Calculated properties

Crystal, Space group, System, Method, Calculated bandgap [eV], observed
monoclinic Ti2GeO6, C2/c, "(010) slab, t_film = 12.3 Å", DFT-LDA, 2.94, -
monoclinic Rb2CaZn2Se2S2, Cm, -, DSH, 3.80, -
TiPtGe2, Pmc21, "(010) surface, 6.4 Å film", r2SCAN+rVV10, 0.00, -
orthorhombic Au4Ag3, Immm, -, MS-PBEl, 0.00, -
cubic Sr2Ir, Fm-3m, "(110) slab, t_film = 7.6 Å", HSE06 hybrid DFT, 0.00, -
BaAsF, Cmcm, "(100) surface, 8.9 Å film", DFT (PBEsol), 0.00, -
monoclinic Pb3Se2Te, P2/m, "(110) slab, t_film = 7.6 Å", DFT (PBEsol), 0.69, -
ThIrBi, -, "(110) film, about 7 Å thick, with Y for the outermost Th", r2SCAN meta-GGA, 0.00, -
orthorhombic Co5Cu2, Immm, "(100) slab, t_film = 4.9 Å", r2SCAN meta-GGA, 0.00, -
stannite Cu2CdSiTe4, I-42m, -, HSE06 hybrid DFT, 1.26, -
monoclinic Ir2Al8Ge, C2/m, "(010) slab, t_film = 21.4 Å", HSE06 hybrid DFT, 0.00, -
hexagonal Sc3Ru2NiSn3, P-62m, "(10-10) slab, t_film = 12.8 Å", HSE06 hybrid DFT, 0.00, -
monoclinic InAl2As3, Cc, "(010) slab, t_film = 18.5 Å", DFT-LDA, 1.01, -
LaNiCu2, P-1, -, HSE06 hybrid DFT, 0.00, -
tetragonal Zr2PtGa2, P4/mbm, -, DFT-LDA, 0.00, -
Mg4Ag5Zn, P4/mmm, "(110) surface, 4.6 Å film", HSE06 hybrid DFT, 0.00, -
monoclinic Zr4Ta2Si4C, C2/m, -, r2SCAN meta-GGA, 0.00, -
Ca5Au4Ge, P4/mmm, "(110) surface, 5.0 Å film", HISS, 0.00, -
cubic K2NaCrH6, Fm-3m, "(110) slab, t_film = 5.7 Å", HSE06 hybrid DFT, 4.02, -
monoclinic CuRu2PtZn, C2/c, -, DFT (PBEsol), 0.00, -
orthorhombic TlHgCl3, Pnma, -, HISS, 4.08, "band gap 2.74 eV (single crystal, 292 K, optical absorption edge)"
orthorhombic Ba2ZnBi2, Ibam, -, HSE06 hybrid DFT, 0.57, -
monoclinic Ba4Zn2N2SbAs, Pm, -, AM05, 0.55, -
VIrRh4, Cmmm, -, HSE06 hybrid DFT, 0.00, -